Computed values

Within DFT (r2SCAN), orthorhombic Ga₈Al₇Ge₂SiAs₁₄ (111) (Fmm2, orthorhombic) is found to have a r²SCAN adsorption energy E_ads of molecularly adsorbed NH₃ of -1.65 eV.
Within DFT-LDA, monoclinic Cs₂BaSiO₄ (C2/m, monoclinic) is found to have a net magnetic moment μ of 0.0 μ_B/atom.
Ta (Pm-3n) was studied in r2SCAN+rVV10, where its cell volume per atom equals 18 Å³ per atom. In experiments on Ta (P-421m), the volume is 18.44 Å³/atom (295 K, diffraction).
monoclinic ordered In₀.₂Ga₀.₈As (P2₁, monoclinic) was studied in G₀W₀@r2SCAN (with r2SCAN's spin-orbit coupling added), where its calculated minimum direct band gap (G0W0+SOC) equals 1.15 eV and its calculated minimum direct gap minus fundamental gap from G0W0 with spin-orbit coupling equals 0.00 eV.
Li4(BH4)(NH2)3 (I213) was studied in DFT (r2SCAN), where its cell volume per atom equals 8 Å³ per atom. When it is measured, the volume is 8.44 Å³/atom (293 K, diffraction).
BaRuSi (P4/nmm) was studied in DFT (r2SCAN), where its cell volume per atom equals 30 Å³ per atom.
Within hybrid DFT (HSE06), tetragonal scheelite bismuth orthovanadate (I4₁/a, tetragonal) is found to have a calculated minimum direct energy gap of 3.37 eV and a bandgap calculated with spin–orbit coupling (SOC) of 3.10 eV.
La14Bi4O12S15 (C2/m) was studied in r2SCAN+rVV10, where its calculated energy band gap equals 2.5 eV.
orthorhombic Cu₅TeS₃ (Pnma, orthorhombic) was studied in DFT (r2SCAN), where its net magnetic moment μ equals 0.0 μ_B/atom.
monoclinic Ca₂IrTaO₆ (P2₁/c, monoclinic) was studied in DFT (r2SCAN), where its modulus of rigidity equals 82 GPa and its Young's modulus E equals 214 GPa.
tetragonal ZrOSe (P4/nmm, tetragonal) was studied in r2SCAN+rVV10, where its mass density equals 6.92 g/cm^3 and its cohesive energy of the solid equals 6.51 eV atom⁻¹.
monoclinic NaYGeS₃ (P2₁/m, monoclinic) was studied in r2SCAN+rVV10, where its mass density equals 3.45 g/cm^3 and its cohesive energy of the solid equals 4.61 eV atom⁻¹.
triclinic LiAg₂₄Ca₇F₄₈ (P1, triclinic) was studied in DFT (r2SCAN), where its cell volume per atom equals 14 Å³ per atom.
Within r2SCAN+rVV10, triclinic CuMgZnTe₃ (P1̄, triclinic) is found to have a mass density of 5.52 g/cm^3, an energy above the lowest-energy combination of other phases of 110 meV per atom, a cohesive energy of the solid of 2.96 eV atom⁻¹ and a DOS at E_F of 0.20 per eV per atom.
In2SbTe (P4/mmm) was studied in r2SCAN+rVV10, where its surface energy of the most stable facet and termination equals 0.39 J/m² and its Φ (lowest-energy face, lowest-energy termination) equals 4.48 eV.
Within DFT (r2SCAN), a neutral C vacancy in W3ReC4 (P-6m2) (C-rich) is found to have a defect formation energy of 2.6 eV.
monoclinic NaPtAsS₂ (P2₁, monoclinic) was studied in r2SCAN+rVV10, where its cell volume per atom equals 22 Å³ per atom.
CdGeN2 (I-42d) was studied in HSE06 with spin-orbit coupling where it matters, averaged at 300 K, over all directions, where its ⟨m_h*⟩ (HSE06) equals 1.11 m₀.
orthorhombic NaBeB₃O₆ (C222₁, orthorhombic) was studied in DFT (PBEsol), where its mass density equals 2.18 g/cm^3 and its energy above the lowest-energy combination of other phases equals 86 meV per atom.
Within DFT (r2SCAN), monoclinic HgZn₂Se₃ (010) (Cc, monoclinic) is found to have a r²SCAN adsorption energy E_ads of molecularly adsorbed CH₄ of -0.09 eV.
tetragonal Na₄Al₃Ge₃O₁₂(NO₂) (P4̄, tetragonal) was studied in DFT (r2SCAN), where its self-trapping energy for holes equals 1.84 eV and its self-trapped hole (STH) level above E_v equals 3.74 eV.
Within DFT (r2SCAN), hexagonal ordered Rb₀.₅Na₀.₅LuO₂ (P6₃/mmc, hexagonal) is found to have a modulus of rigidity of 60 GPa and a Young's modulus E of 149 GPa.
hexagonal NdBN₃H₃ (P6₃/m, hexagonal) was studied in DFT (r2SCAN), where its modulus of rigidity equals 27 GPa and its Young's modulus E equals 69 GPa.
Within r2SCAN+rVV10, monoclinic BaMg₂AlSb₃ (C2/m, monoclinic) is found to have a bulk elastic modulus of 36 GPa.